Calculated properties

Within LDA, antiperovskite Li3SeH is found to have an average volume per atom of 11.5 Å^3/atom.
Within r2SCAN+SOC, InTlYCsI6 in R3 is found to have an average volume per atom of 49.9 Å^3/atom.
Within r²SCAN, ordered BaMg0.5Zn0.5Ge in P-4m2 is found to have an average volume per atom of 27.5 Å^3/atom.
Within HISS, Cd3Hg2Se3Te2 in Cm is found to have an average volume per atom of 30.9 Å^3/atom.
Within rVV10, CuCl3 in C2/m is found to have an average volume per atom of 21.9 Å^3/atom.
Within optPBE-vdW, Heusler SnPd2Lu is found to have an average volume per atom of 19.2 Å^3/atom. As measured, SnPd2Lu (Fm-3m) has a volume of 18.34 Å³/atom (diffraction).
RbKCaSnO4 in P2/m was studied in r2SCAN+rVV10+SOC, where its average volume per atom equals 15.1 Å^3/atom.
Within LDA, chalcopyrite MgSiN2 in I-42d (+1% biaxial strain in the (001) plane) is found to have an average volume per atom of 10.4 Å^3/atom.
Within revTPSS, ordered YSe0.75S0.25 in Pm-3m is found to have an average volume per atom of 23.0 Å^3/atom.
ordered In0.5Al0.5Sb0.125As0.875 in R3m was studied in r²SCAN, where its average volume per atom equals 26.3 Å^3/atom.
Within CHGNet 0.3.0 (machine-learned potential), CrGe2 in P6222 is found to have an average volume per atom of 14.6 Å^3/atom.
Within PET-OMat-S (machine-learned potential), GaAl2BSb4 in Pmm2 is found to have an average volume per atom of 27.0 Å^3/atom.
ordered Cd0.6Zn0.4Se0.8Te0.2 in Imm2 was studied in r²SCAN, where its average volume per atom equals 27.3 Å^3/atom.
Within HSE06, PdAu3 in Fmmm is found to have an average volume per atom of 16.8 Å^3/atom.
Within PBEsol, Zn10AuPd in C2/m is found to have an average volume per atom of 14.0 Å^3/atom.
Ru6TiTa in P4/mmm was studied in r2SCAN+SOC, where its average volume per atom equals 14.3 Å^3/atom.
NbLa3O7 in Cmcm was studied in SCAN+rVV10, where its average volume per atom equals 14.8 Å^3/atom. Experiment gives NbLa3O7 (Cmcm) a volume of 15.01 Å³/atom (diffraction).
Within MS1, YMg3 in Pm-3m is found to have an average volume per atom of 25.5 Å^3/atom.
Within PBEsol, SnRhSr in P4/nmm is found to have an average volume per atom of 25.0 Å^3/atom.
ordered Ba0.5Sr0.5CaGe in Pmn21 was studied in PBEsol, where its average volume per atom equals 30.9 Å^3/atom.
Within OFR2, Al3CuRu2 in Cmmm is found to have an average volume per atom of 13.0 Å^3/atom.
Within MACE-MPA-0 (machine-learned potential), ordered Sn0.5Si0.5O2 in Cmmm is found to have an average volume per atom of 10.2 Å^3/atom.
FeCaO2 in C2/m was studied in PET-OMat-S (machine-learned potential), where its average volume per atom equals 12.8 Å^3/atom. Measurements on FeCaO2 (P4/mmm) find a volume of 12.69 Å³/atom (diffraction).
Within r2SCAN+D3(BJ), PtHfSSe3 in P3m1 is found to have an average volume per atom of 22.9 Å^3/atom.
Within HSE06+D3(BJ), Ba2AsPS6 in R3 is found to have an average volume per atom of 24.9 Å^3/atom.
Cu4HfMg in F-43m was studied in PBEsol, where its average volume per atom equals 13.9 Å^3/atom.
InAsS in P21/m (+0.8% uniaxial strain along [100]) was studied in r2SCAN+SOC, where its average volume per atom equals 22.3 Å^3/atom.
Within HSE06, Ta4Mo in R-3m (+0.75% uniaxial strain along [11-20]) is found to have an average volume per atom of 17.5 Å^3/atom.
Within PBEsol, HgCdMgSe3 in Cm is found to have an average volume per atom of 27.7 Å^3/atom.
GaRhRuHf in F-43m was studied in PBEsol, where its average volume per atom equals 14.9 Å^3/atom.
Within r²SCAN, InGa3BSb5 in R3m is found to have an average volume per atom of 27.9 Å^3/atom.
Within SOGGA, Cd7S4TeSe2 in Cm is found to have an average volume per atom of 26.7 Å^3/atom.